First-principles data

crystal, space group, system, theory, remark, theoretical energy gap [eV], measured
Pd12InSn2, "I4/m, tetragonal", -, r2SCAN meta-GGA, -, 0.0, -
Lu3PBi2, "P-3m1, trigonal", in the Y3PBi2 lattice, HSE06 hybrid DFT, -, 0.0, -
RbKCdO2, "I4mm, tetragonal", -3% biaxial strain parallel to (001), revTPSS, -, 1.7, -
ScGeBiTe4, -, sheet, HSEsol, -, 1.2, -
Co3Ni3Ge2Si2, "Cm, monoclinic", -, HSEsol, -, 0.0, -
YSc2AlN4, "C2/m, monoclinic", -, r2SCAN meta-GGA, -, 0.8, -
CsRb2RhO4, I-4m2, "-3% uniaxial strain along [001], other dimensions held", HSE06 hybrid DFT, -, 1.3, -
Fe4PdPtB4, "P4/m, tetragonal", without spin polarization, HISS, -, 0.0, -
Hf4ZrN4, "I4/m, tetragonal", -1.5% biaxial strain parallel to (001), r²SCAN+SOC, -, 0.0, -
Zn2GaMg, "Pmma, orthorhombic", under uniaxial strain of -1% in the [001] direction, DFT (PBEsol), -, 0.0, -
Cs2ReF6, P-3m1, "+1.5% biaxial strain in the (0001) plane, other dimensions held", HSE06 hybrid DFT, -, 4.2, -
TiTa3CN3, "P3m1, trigonal", -, DFT (PBEsol), -, 0.0, -
FeCo3Al2, "P4/mmm, tetragonal", under uniaxial strain of +1% in the [001] direction, WC, -, 0.0, -
BaLuCuCoO5, "P4mm, tetragonal", -, HSE06 hybrid DFT, "doubtful: the run may have ended in a false, metastable or unconverged electronic or spin state", 0.0, -
3R-tungsten disulfide, -, "uniaxial [1-100] strain of +1.5%, laterally clamped", HSE06+D3, -, 1.6, "unstrained WS2 (3R, R3m): optical gap = 2.07 eV"
MgPd4O8, "R-3m, rhombohedral", +3.6% shear deformation between [11-20] and [1-100], MS-PBEl, -, 0.0, -
Mn4CdGaC2, P-6m2, -, PBEsol+DMFT, -, 0.0, -
Mn2FePb3, "Cmmm, orthorhombic", in the Mn2FeSn3 lattice, DFT (PBEsol), -, 0.0, -
SrZrO3, Cmcm, -, DFT (PBEsol), -, 3.5, -
SrPb2SnTe3S, "Pm, monoclinic", under uniaxial strain of +2% in the [100] direction, B3LYP, -, 1.6, -
Pt3AgCu4, Pmm2, "-3% uniaxial strain along [010], other dimensions held", HSE06 hybrid DFT, -, 0.0, -
C2H6Zn, P21/c, -, PBEsol+D3(BJ), -, 4.3, -
Co4AgRu5, "P4/mmm, tetragonal", in the Co4AgAl5 lattice, HSE03, -, 0.0, -
GeIn4STe6, "P-3m1, trigonal", -2% biaxial strain parallel to (0001), HSE06 hybrid DFT, -, 0.0, -
MgAg2SnTe3Se, Amm2, Cm order with 42% unlike pairs, PBE0, -, 1.2, -
Mo2SSe3, P3m1, -, DD-r²SCANH, -, 1.2, -
Pd8SbP2, "C2/m, monoclinic", -, DFT-LDA, -, 0.0, -
Ir2NiCuAl6, "Amm2, orthorhombic", at 5 GPa, WC, -, 0.0, -
Ti4Fe, "I4/m, tetragonal", -, r2SCAN meta-GGA, -, 0.0, -
M-niobium pentoxide, -, under uniaxial strain of +1% in the [110] direction, DFT (PBEsol), -, 1.6, "unstrained Nb2O5 (orthorhombic T-phase, Pbam): band gap = 3.42 eV (powder, UV-vis spectroscopy)"
AsSb2S4, "R-3m, rhombohedral", -, TM, -, 0.0, -
Ge2ZnO2Cl2, "C2/m, monoclinic", -, DD-r²SCANH, -, 4.1, -